With HSE06@PBE, we obtain for a monoclinic BaSeS3(100) slab in P2_1/m (16.3 Å slab) an IP of 5.3 eV.
With HSE06@PBE, we obtain for tetragonal ordered Zn0.5Cd0.5Te in P-4m2 a calculated E_gap of 1.8 eV.
Calculations on alpha-CaGe2 with PET-MAD-S 1.6 (machine-learned potential) yield a ΔEf of -0.6 eV atom⁻¹.
With PET-OMAD-S (machine-learned potential), we obtain for a neutral Ga-on-Al antisite in MgGaAlSe4 in I-4 (35-atom cell, from the pure elements) an energy of formation of 0.6 eV.
Calculations on the (100) surface of ThCu2Ge2 in I4/mmm (6.2 Å film) with r²SCAN (remark: doubtful) yield an average DOS within approximately ±0.2 eV of the Fermi level of 0.597 states/eV per atom.
Calculations on C1b MnAuSb with PBE (remark: not the ground state) yield an average DOS within approximately ±0.4 eV of the Fermi level of 0.467 states/eV per atom, a spin polarisation in the vicinity of the Fermi level of -36.52 % and a maximum spin magnetic moment on a single atom of 4.052 μ_B. Experiment gives it an ordered moment of 4.2 μB (for Mn).
Calculations on a trigonal Mg2CdZnS4(11-20) slab in P3m1 (6.0 Å slab) with PBE yield an IP of 6.2 eV.
Calculations on a neutral Rh monovacancy (V_Rh) in B2 MgRh (periodic cell with 32 atoms) with LDA yield an average DOS within approximately ±0.4 eV of the Fermi level of 0.706 states/eV per atom.
With LDA, we obtain for Nb incorporated on the Hf sublattice (Nb_Hf) in monoclinic Li2HfO3 in C2/m (16.7% Nb substitution) a lattice parameter a of 9.305 Å, a length of lattice vector b of 4.121 Å, a lattice parameter c of 3.145 Å, a doped-site bond distance d_avg, averaged over the 6 nearest neighbours of 2.033 Å and a per-atom volume change ΔV/V0 of -0.580 %.
Calculations on monoclinic InGaAl3B3N8 in Pm with rev-vdW-DF2 yield a ΔEf of -0.9 eV atom⁻¹.
With PBEsol, we obtain for a neutral N monovacancy (V_N) (next to 3 Hf and 3 Ti) in rhombohedral TiHfCN in R3m (periodic cell with 32 atoms) an average DOS within approximately ±0.4 eV of the Fermi level of 0.274 states/eV per atom.
With PBEsol, we obtain for the (11-20) surface of HfTiN2 in P-6m2 (4.5 Å film) an average DOS within approximately ±0.2 eV of the Fermi level of 0.678 states/eV per atom.
Calculations on a B2 RuSi(110) slab (12.4 Å slab) with RPBE yield an average DOS within approximately ±0.2 eV of the Fermi level of 0.279 states/eV per atom.
With PBE, we obtain for rhombohedral HfTiBN in R3m an average DOS within approximately ±0.4 eV of the Fermi level of 0.245 states/eV per atom.
With revTPSS, we obtain for a neutral Al monovacancy (V_Al) in C15 ScAl2 in Fd-3m (periodic cell with 24 atoms) (remark: doubtful) an average DOS within approximately ±0.4 eV of the Fermi level of 0.692 states/eV per atom.
Calculations on I incorporated on the Te sublattice (I_Te) in a sheet of InTe (25% I substitution) with LDA (remark: doubtful) yield a vacuum work function of 4.4 eV.
Calculations on orthorhombic TlGaSeS in Fmmm with PBE yield a conduction-band effective mass of 0.33 m_e.
With rev-vdW-DF2, we obtain for I incorporated on the Te sublattice (I_Te) (site 1 of 3) in trigonal ordered ZrSe0.5Te1.5 in P3m1 (doped with 16.7% iodine and biaxially strained by -0.5% in the (0001) plane) a lattice parameter a of 3.834 Å, a lattice parameter c of 13.81 Å, a doped-site bond distance d_avg, averaged over the 3 nearest neighbours of 2.986 Å and a per-atom volume change ΔV/V0 of 1.460 %.
With rigid-ion Morse (force field), we obtain for the (100) surface of SnGeO4 in P-421m (4.7 Å film) a surface energy of 1.9 J/m^2.
Calculations on a neutral Y-on-Sc antisite defect (Y_Sc) (site 1 of 3) in monoclinic YSc5N6 in P2/m (periodic cell with 24 atoms) with HSE06 yield a calculated width of the largest electronic gap close to EF of 0.912 eV and a calculated E_gap (HOMO-LUMO) of 0.912 eV.
With r2SCAN+rVV10, we obtain for a nanosheet of trigonal CdH2O2 in P-3m1 (2-layer-thick film) an electron affinity (EA) of 2.0 eV.
Calculations on a rhombohedral ZnGePAs(11-20) slab in R3m (7.8 Å slab) with LDA yield an IP of 5.3 eV.
Calculations on a nanosheet of monoclinic AsGaSe2Te in Cm (2-layer-thick film) with LAK (remark: doubtful) yield a vacuum work function of 5.5 eV.
With LDA, we obtain for orthorhombic MgCdB4H16 in Cmm2 (remark: doubtful: it includes the strain energy of another functional's geometry) an energy of mixing ΔE_mix (reference states: MgB2H8 and CdB2H8, both in space group P42nm) of 0.472 meV per atom.